First-principles data

Task: estimate the PBE result for Si₂C₂O in R3̄m.
Answer: volume 10.3 Å³ per atom

Q: What does r2SCAN+D4 give for TaI₄Br in P4/n?
A: The theoretical band gap is 1.38 eV.

Q: What does r2SCAN+rVV10 give for GdCBr in C2/m?
A: The volume is 22.1 Å³ per atom.

Q: What does r2SCAN give for CuMoO₄ in I4₁/a?
A: The volume is 11.4 Å³ per atom.
In the lab, CuMoO4 (P-1) shows a volume of 12.68 Å³/atom (diffraction).

Task: estimate the r2SCAN result for Ra₉Pr₄W₁₁O₄₈ in P4̄.
Answer: bulk modulus 69 GPa

Q: What does PBE give for KCr3S5 in C2/m?
A: The largest atomic moment is 2.65 μB, the magnetisation is 0.00 T and the lead of parallel spins over the best other order is -47 meV per magnetic atom.

Task: estimate the PBE result for NaCrVF6 in P42nm.
Answer: magnetic moment 0.67 μB per atom

Q: What does HSE06 give for RbSbF₆ in Fm3̄m?
A: The theoretical least direct gap is 8.04 eV.